{"formula": "GaInS3", "sg": "R32, rhombohedral", "experiment": "GaInS3 (P61): band gap = 2.73 eV (imaging spectroscopic ellipsometry)", "xc": "DFT (PBE)", "calculated largest gap near E_F [eV]": 0.263}
{"formula": "glaserite-type K3NaSe2O8", "sg": "P-3m1", "case": "Nb substituting for Se, 1 in 6", "xc": "HSEsol", "calculated largest gap near E_F [eV]": 5.074, "calculated E_LUMO − E_HOMO [eV]": 0.000, "net spin magnetization integrated over the cell [Bohr magnetons]": 1, "max. atomic spin moment m_s [Bohr magnetons]": 0.550}